As measured, Cu1 In1 Se2 (I-42d) has a bulk modulus of 72 GPa (X-ray diffraction in a diamond anvil cell).
Q: What does r²SCAN+rVV10 give for Cu1 In1 Se2 [#26]?
A: The bulk modulus is 64 GPa.

Q: What does HSE06 give for K1 S9 [#5]?
A: The calculated band gap is 2.5 eV.

Task: estimate the r²SCAN+U+rVV10 result for the (001) face of F8 Mo9 O23 [#1].
Answer: surface energy 0.1 J/m²

Q: What does r2SCAN give for SrCa2GeS4 [Pm]?
A: The bulk modulus is 50 GPa.

Q: What does r2SCAN give for the (321) face of Ag1 In2 Th5 [#140]?
A: The work function is 3.5 eV.

Task: estimate the r²SCAN+rVV10 result for Be3 Mg1 Se2 Te2 [#31].
Answer: density 4.40 g/cm³ and cohesive energy 3.77 eV/atom

Task: estimate the r²SCAN+U result for Ba5 Mn5 O48 S12 Tl2 [#3].
Answer: density 4.04 g/cm³ and energy above competing phases 27 meV/atom

Task: estimate the r2SCAN result for Ag3F5 [C2/m] (remark: the magnetic order is undecided).
Answer: largest atomic moment 0.43 μB, magnetisation 0.10 T and size of the spin polarisation at Fermi level 100 %

Q: What does r²SCAN+U give for Mo3 O12 Rh2 [#15]?
A: The magnetic moment is 0.0 μB per atom.

Q: What does the study of a defect (r²SCAN, along one configuration coordinate) give for the C_N defect in Mg1 N4 Si1 Zn1 Zr1 [#7]?
A: The room-temperature width of the acceptor's emission band is 0.51 eV and the defect's Huang-Rhys factor is 8.3.

Task: estimate the r2SCAN result for Ni5 Te2 Ti1 [#139].
Answer: formation energy -0.3 eV per atom

Task: estimate the PBEsol result for SrCaY8Th2C15 [P2/m].
Answer: magnetic moment 0.0 μB per atom

Q: What does DD-r²SCANH with spin-orbit coupling give for Be2 Ga1 N4 P1 [#82]?
A: The excess of the least direct gap over the band gap by DD-r2SCANH is 0.04 eV.

Q: What does r2SCAN give for Hf1 Pt1 Si1 [#62]?
A: The shear modulus is 111 GPa and the Young's modulus is 281 GPa.

Task: estimate the r²SCAN+U result for the (101) face of Cu3 Ge2 Nb2 O12 [#12].
Answer: surface energy 1.1 J/m²

Q: What does PBEsol give for BaLaNi4In4 [P2/m]?
A: The volume is 21 Å³ per atom.